DFT results

Compound & Symmetry & experiment & Method & Remark & Result \\
\hline
Cu3Au3Nb2Se8 & P-43m & - & r2SCAN & - & formation energy from the elements -0.51 eV per atom \\
Ag2ZnGeTe4 & I-4 & - & HSE06 & - & calculated electronic band gap 0.90 eV \\
Ag2PSe3 & C2/m & - & r2SCAN & - & magnetization M 0.00 Bohr magnetons per atom \\
HgScTe & P4/nmm & - & r2SCAN & - & magnetization M 0.00 Bohr magnetons per atom \\
BaGeF6 & R-3m & - & the Bethe-Salpeter equation for an X-ray absorption spectrum (on r2SCAN's bands) & - & BSE absorption cross-section at the first F K-edge peak 1.49 Mb \\
KCuO2 & Pmmm & KCuO2 (Cmcm): volume 17.33 Å³/atom (diffraction) & r2SCAN+U & - & average volume per atom 14.0 Å³ per atom \\
Cs2Cd5Sb4 & Cmcm & - & HSE06 & without spin-orbit coupling & calculated electronic band gap 0.26 eV \\
CaGa2N2 & Pnnm & - & HSE06 & - & calculated smallest direct band-gap energy E_g,dir 2.61 eV; calculated energy gap including spin-orbit interaction 1.46 eV \\